Calculated properties

Crystal, Symmetry, Case, experimental value, Method, Mean lattice thermal conductivity at 300 K by the Boltzmann equation in a learned potential [W/(m K)], Lattice thermal conductivity in its best direction at 300 K by the Boltzmann equation in a learned potential [W/(m K)], Lattice thermal conductivity in its worst direction at 300 K by the Boltzmann equation in a learned potential [W/(m K)], Ratio of the best direction's lattice thermal conductivity to the worst's at 300 K by the Boltzmann equation in a learned potential, Mean lattice thermal conductivity with one isotope of each element at 300 K by the Boltzmann equation in a learned potential [W/(m K)], "Mean width of the phonons, as a share of their frequency, at 300 K by the Boltzmann equation in a learned potential [%]"
Mg2OsO6, P4_2/mnm, "temperature: 300, grain: 50", -, "Boltzmann equation in PET-MAD, on a structure that the potential relaxed and DFT didn't", 10.63, 11.38, 9.13, 1.25, 10.71, 1.86
CdFe2O4, Fd-3m, "temperature: 300, grain: 50", -, "Boltzmann equation in PET-OMat, on a structure that the potential relaxed and DFT didn't", 9.47, 9.47, 9.47, 1.00, 9.57, 2.29
CuCdSi3As5, P1, temperature: 300, -, "Boltzmann equation in PET-MAD, on a structure that the potential relaxed and DFT didn't", 7.73, 8.14, 7.40, 1.10, 7.84, 0.81
PtSiS, P2_13, temperature: 300, -, "Boltzmann equation in PET-MAD, on a structure that the potential relaxed and DFT didn't", 41.72, 41.72, 41.72, 1.00, 42.88, 0.25
NaTaTeSe, P6_3mc, temperature: 300, -, "Boltzmann equation in PET-MAD, on a structure that the potential relaxed and DFT didn't", 4.78, 6.32, 1.69, 3.74, 4.83, 1.27
MgNiO2, P4/nmm, temperature: 300, -, "Boltzmann equation in PET-OMat, on a structure that the potential relaxed and DFT didn't", 25.57, 27.03, 22.65, 1.19, 26.45, 1.40
AgP2, P2_1/c, temperature: 300, -, "Boltzmann equation in PET-MAD, on a structure that the potential relaxed and DFT didn't", 0.70, 1.01, 0.41, 2.46, 0.70, 4.50
Ba2Te7O16, P1, temperature: 300, -, "Boltzmann equation in PET-MAD, on a structure that the potential relaxed and DFT didn't", 0.60, 0.75, 0.50, 1.49, 0.60, 7.92
Ba3Zn3V2WO14, P321, temperature: 300, -, "Boltzmann equation in PET-MAD, on a structure that the potential relaxed and DFT didn't", 1.22, 1.75, 0.96, 1.83, 1.24, 5.60
ZnO, F-43m, "temperature: 300, grain: 20", "ZnO (P63mc): thermal conductivity 54 W/(m K) (300 K, handbook value)", "Boltzmann equation in PET-MAD, on a structure that the potential relaxed and DFT didn't", 65.47, 65.47, 65.47, 1.00, 73.80, 0.63
Li6BeCl8, F-43m, temperature: 300, -, "Boltzmann equation in PET-MAD, on a structure that the potential relaxed and DFT didn't", 1.16, 1.16, 1.16, 1.00, 1.18, 6.40
BaSrScGaO5, Cm, temperature: 300, -, "Boltzmann equation in PET-MAD, on a structure that the potential relaxed and DFT didn't", 1.66, 1.83, 1.36, 1.35, 1.66, 4.59
Mg2Mn3F10, C2/m, temperature: 300, -, "Boltzmann equation in PET-OMat, on a structure that the potential relaxed and DFT didn't", 5.70, 8.51, 3.81, 2.23, 5.71, 2.52
NaInSb3As, Pnma, temperature: 300, -, "Boltzmann equation in PET-MAD, on a structure that the potential relaxed and DFT didn't", 0.97, 1.78, 0.51, 3.49, 0.97, 3.45
Ag2CoIO6, R3, temperature: 300, -, "Boltzmann equation in PET-MAD, on a structure that the potential relaxed and DFT didn't", 1.71, 2.10, 0.93, 2.26, 1.71, 3.30
ZnWN2, P6_3mc, temperature: 300, -, "Boltzmann equation in PET-MAD, on a structure that the potential relaxed and DFT didn't", 24.95, 32.25, 10.34, 3.12, 27.11, 1.31
Cs2InGaTe4, C2/c, temperature: 300, -, "Boltzmann equation in PET-MAD, on a structure that the potential relaxed and DFT didn't", 0.25, 0.29, 0.17, 1.68, 0.25, 5.81
MgZnSiO4, Imma, "temperature: 300, grain: 20", -, "Boltzmann equation in PET-MAD, on a structure that the potential relaxed and DFT didn't", 10.38, 10.48, 10.28, 1.02, 10.62, 1.69
ZrNiGe, F-43m, temperature: 300, -, "Boltzmann equation in PET-MAD, on a structure that the potential relaxed and DFT didn't", 15.06, 15.06, 15.06, 1.00, 16.62, 0.84
SrYAlTe4, Pnma, temperature: 300, -, "Boltzmann equation in PET-MAD, on a structure that the potential relaxed and DFT didn't", 1.34, 1.72, 0.95, 1.81, 1.35, 1.68
BeSi2S, R3m, "temperature: 300, grain: 20", -, "Boltzmann equation in PET-MAD, on a structure that the potential relaxed and DFT didn't", 35.98, 37.53, 32.90, 1.14, 36.88, 0.80
ZrCl2, P6_3/mmc, temperature: 300, -, "Boltzmann equation in PET-MAD, on a structure that the potential relaxed and DFT didn't", 23.18, 34.30, 0.93, 36.84, 25.49, 0.60
HfSn2O6, Pnnm, "temperature: 300, grain: 20", -, "Boltzmann equation in PET-MAD, on a structure that the potential relaxed and DFT didn't", 25.40, 35.61, 17.80, 2.00, 26.05, 0.93
AgSbTe2, P-42_1m, temperature: 300, "AgSbTe2 (Fm-3m): thermal conductivity 0.006 W/(cm K) (298 K, lattice part)", "Boltzmann equation in PET-MAD, on a structure that the potential relaxed and DFT didn't", 0.84, 1.04, 0.44, 2.35, 0.84, 6.07
Mg7NiO8, P4/mmm, "temperature: 300, grain: 20", -, "Boltzmann equation in PET-OMat, on a structure that the potential relaxed and DFT didn't", 23.63, 24.29, 22.31, 1.09, 24.96, 1.09
NaLiLu2Fe2H12, P-4m2, temperature: 300, -, "Boltzmann equation in PET-MAD, on a structure that the potential relaxed and DFT didn't", 5.10, 5.29, 4.74, 1.12, 5.13, 2.60
ZnAl3ZrN5, P3m1, temperature: 300, -, "Boltzmann equation in PET-MAD, on a structure that the potential relaxed and DFT didn't", 30.16, 39.48, 11.52, 3.43, 30.99, 1.11
Tl2Pb2O3, P21/c, temperature: 300, -, "Boltzmann equation in PET-MAD, on a structure that the potential relaxed and DFT didn't", 0.68, 0.84, 0.51, 1.65, 0.68, 6.05
Ag2InGaTe4, I-42m, temperature: 300, -, "Boltzmann equation in PET-MAD, on a structure that the potential relaxed and DFT didn't", 2.15, 2.25, 1.96, 1.15, 2.16, 3.44
Pb8Cu2O9, P1, temperature: 300, -, "Boltzmann equation in PET-MAD, on a structure that the potential relaxed and DFT didn't", 0.56, 0.85, 0.30, 2.80, 0.56, 7.19
BeAl2GeN4, Pmn2_1, temperature: 300, -, "Boltzmann equation in PET-MAD, on a structure that the potential relaxed and DFT didn't", 71.35, 75.64, 64.61, 1.17, 77.73, 0.29
CsZnAlAs2, I-4m2, temperature: 300, -, "Boltzmann equation in PET-MAD, on a structure that the potential relaxed and DFT didn't", 1.74, 2.25, 0.72, 3.10, 1.75, 3.59